DFT results

[WC] (101)-oriented ordered Ba2As0.5P0.5 surface [P4/mmm, No. 123], thickness t = 4.4 Å (remark: doubtful: it includes the strain energy of another functional's geometry): surface energy = 0.4 J/m2
[HISS] (100)-oriented InSbSe3 surface [Pnma, No. 62], thickness t = 10.1 Å: theoretical smallest direct gap = 1.724 eV; vs experimental value: bulk InSbSe3 (Pnma): band gap 0.92 eV (optical measurement)
[DFT (PBEsol)] (11-20)-oriented hcp gold surface, thickness t = 7.1 Å: surface energy = 1.2 J/m2; vs experimental value: Au (Fm-3m): mean surface energy 1.41 J/m² (near melting point)
[r2SCAN meta-GGA] (010)-oriented CrFe2Rh3 surface [Cmmm, No. 65], thickness t = 11.2 Å (remark: doubtful): net moment = 1.3 μB/atom
[PET-MAD-S 1.6 (machine-learned potential)] TaV2N3 [R32]: volume = 9 Å³/atom
[HLE16] ordered CdS0.2Te0.8 [I-4m2, No. 119]: theoretical band gap = 1.6 eV
[DFT (PBEsol)] SrZn2P2 [I4/mmm, No. 139] (remark: doubtful: the gap is so narrow that the bands may be crossed or inverted): theoretical smallest direct gap = 0.576 eV; vs experimental value: SrZn2P2 (P-3m1): smallest direct gap 1.89 eV (powder, diffuse reflectance)
[HSE06 hybrid DFT] Rb4CdBr6 [R-3c, No. 167]: theoretical widest gap near the Fermi level = 4.472 eV, theoretical gap between filled and empty levels = 4.472 eV
[r2SCAN meta-GGA] Sc6As2SeS [Pm, No. 6]: volume = 21 Å³/atom
[HSE06 hybrid DFT] Sn3Ge3Si2 [Pm], Sb substituting for Sn (next to 3 Ge and 1 Sn), 1 in 12 (remark: doubtful): density of states within about 0.4 eV of the Fermi level = 0.143 states/eV per atom
[DFT-LDA] Cd4Hg2S3Se3 [Pmm2]: theoretical gap between filled and empty levels = 0.048 eV
[r2SCAN meta-GGA] Ba2Au2SnAs [P-6m2], (11-20) surface, 6.9 Å film: density of states within about 0.2 eV of the Fermi level = 0.759 states/eV per atom
[DFT (PBEsol)] (010)-oriented thallium(III) selenide surface [C2/c, No. 15], thickness t = 12.6 Å: ionization energy = 4.6 eV
[r2SCAN+rVV10] (001)-oriented TaPt3Ni surface [C2/c, No. 15], thickness t = 8.9 Å: theoretical band gap = 0.0 eV
[OFR2] M-yttrium tantalate [C2/c, No. 15], arsenic-for-oxygen substitution (3-fold site), 1 out of 16 (remark: doubtful): theoretical widest gap near the Fermi level = 1.024 eV; vs experimental value: undoped YTaO4 (C2/c): band gap 5.0 eV (transmittance)
[HISS] LiCrBr4 [P2/m, No. 10], free-standing 2D crystal, 3L: ionization energy = 7.9 eV
[r2SCAN+D3(BJ)] ordered Al0.125In0.875Se [Cm, No. 8]: energy of formation = -0.7 eV/atom
[DFT (PBEsol)] InAlSe2 [C2/c], (001) surface, 12.3 Å film: surface energy = 0.5 J/m2
[r2SCAN+SOC] (11-20)-oriented InAsF6 surface [R-3, No. 148], thickness t = 3.8 Å: ionization energy = 8.0 eV
[DFT (PBEsol)] (100)-oriented CrIr surface [Pmma, No. 51], thickness t = 10.4 Å: surface energy = 2.9 J/m2
[DFT (PBEsol)] Mn2Zr2CGe2 [I4/mmm], (100) surface, 3.8 Å film: work function = 4.1 eV
[DFT (PBEsol)] Sr6IrRh [Amm2], neutral C interstitial, 24-atom cell: density of states within about 0.4 eV of the Fermi level = 0.668 states/eV per atom
[r2SCAN meta-GGA] Mn2FeCo5Ni12 [Pm, No. 6]: energy of formation = -0.1 eV/atom
[r2SCAN+SOC] HgZn2S2Se [P3m1], (11-20) surface, 7.9 Å film (remark: doubtful: it includes the strain energy of another functional's geometry): surface energy = 0.3 J/m2
[r2SCAN meta-GGA] Mg10Zn3Ga3 [P-62m], Cu substituting for Mg (next to 3 Ga, 2 Mg and 3 Zn), 1 in 20 (remark: doubtful): density of states within about 0.4 eV of the Fermi level = 0.345 states/eV per atom
[SCAN] GeSiN2O [Cc, No. 9]: onset of strong absorption (10 per μm) = 5.763 eV, reflectance at 589 nm = 9.665 %, refractive index at 589 nm = 1.902, extinction coefficient at 589 nm = 0.000, refractive index at 193 nm = 2.428, extinction coefficient at 193 nm = 0.496
[PET-OMAD-S (machine-learned potential)] RhPd2In4 [I4/mmm, No. 139], neutral indium-on-rhodium antisite, relative to the pure elements, supercell of 28 atoms: defect formation energy = 2.0 eV
[PET-OMat-S (machine-learned potential)] ordered PbSe0.75Te0.25 [Fmmm, No. 69]: energy of formation = -0.5 eV/atom
[HSE12s] lutetium orthovanadate [C2/c, No. 15], rhodium-for-lutetium substitution, 1 out of 4: theoretical widest gap near the Fermi level = 2.405 eV, theoretical gap between filled and empty levels = 2.405 eV, net spin moment of the cell = 4 μB, largest spin moment on one atom = 2.936 μB; vs experimental value: undoped LuVO4 (I41/amd): band gap 3.76 eV (optical absorption)
[SCAN+rVV10] Cd2SeTe [P4/nmm], (100) surface, 6.2 Å film (remark: doubtful: it includes the strain energy of another functional's geometry): surface energy = 0.7 J/m2
[HSE06 hybrid DFT] SrTl, (110)-oriented film, slab thickness of about 8 Å: theoretical band gap = 0.0 eV
[DFT-LDA] Ba3SrTa2O9 [P-3m1, No. 164], cesium-for-barium substitution (12-fold site), Cs doping level: 16.7%: theoretical widest gap near the Fermi level = 3.225 eV, theoretical gap between filled and empty levels = 0.000 eV